DFT results

Task: estimate the hybrid DFT (HSE06) result for an ultrathin sheet of SnGeSe2 (P2_1/m, no. 11) (N = 2 layers).
Answer: ionization energy 4.92 eV

Q: What does DFT (r2SCAN) give for a (110)-oriented surface of MgHfIr2 (P4/mmm, no. 123) (d_slab = 9.1 Å)?
A: The surface energy per unit area is 2.15 J/m².

Q: What does BEEF-vdW give for the (110) surface of TaWN2 (Cmc21) (4.1 Å film)?
A: The density of states N(E) averaged over approximately EF ± 0.2 eV is 0.623 states/eV per atom.

Task: estimate the DFT (r2SCAN) result for B substituting for Ge in clinopyroxene MgGeO3 (C2/c) (12.5% B).
Answer: total spin magnetic moment of the cell 1 μ_B and largest local magnetic moment (spin contribution) 0.623 μ_B

Q: What does r2SCAN+SOC give for the neutral V_{W} defect (site 3 of 3) in TaW7 (P-4m2, no. 115) (supercell size: 32 atoms, chemical potential limit: W-rich) (remark: doubtful: it includes the strain energy of another functional's geometry)?
A: The defect formation enthalpy ΔHf is 4.29 eV.

Task: estimate the DD-PBE0 result for BiTaO4 (P-1, no. 2).
Answer: calculated width of the largest electronic gap close to EF 4.227 eV and calculated energy of the lowest unoccupied state relative to the highest occupied state 4.227 eV
Experimentally, BiTaO4 (P-1) has a band gap of 3.06 eV (powder, UV-vis diffuse reflectance).

Task: estimate the DFT (r2SCAN) result for a (100) surface slab of LuFe4Ge2 (slab thickness of about 10 Å).
Answer: density of states N(E) averaged over approximately EF ± 0.2 eV 0.809 states/eV per atom, DOS spin polarization near EF -17.93 % and largest local magnetic moment (spin contribution) 2.690 μ_B

Q: What does DFT-PBEsol give for the S_{Cl} defect in Rb2KRhCl6 (P-3m1, no. 164) (sublattice concentration 1/18)?
A: The total spin magnetic moment of the cell is 1 μ_B and the largest local magnetic moment (spin contribution) is 0.400 μ_B.

Task: estimate the Stillinger-Weber (force field) result for HgZn2SSe2 (Imm2, no. 44).
Answer: average volume per atom 23.5 Å3/atom

Q: What does r2SCAN+D3(BJ) give for the neutral V_{I} defect (next to 1 Zr) in CuZrI6 (C2, no. 5) (32-atom supercell, referenced to the pure elements)?
A: The defect formation enthalpy ΔHf is 0.91 eV.

Q: What does B1WC give for a neutral Al-on-As antisite (site 1 of 6) in In2Al5As6Sb (Cm) (42-atom cell) (remark: doubtful: the moment doesn't fit the electron count, so bands are partly filled on this k-mesh)?
A: The calculated width of the largest electronic gap close to EF is 0.332 eV, the calculated energy of the lowest unoccupied state relative to the highest occupied state is 0.000 eV, the total spin magnetic moment of the cell is 1.001 μ_B and the largest local magnetic moment (spin contribution) is 0.125 μ_B.

Task: estimate the DFT (r2SCAN) result for a (110)-oriented surface of CaNiIn4 (Cmcm, no. 63) (d_slab = 8.5 Å).
Answer: surface energy per unit area 0.91 J/m²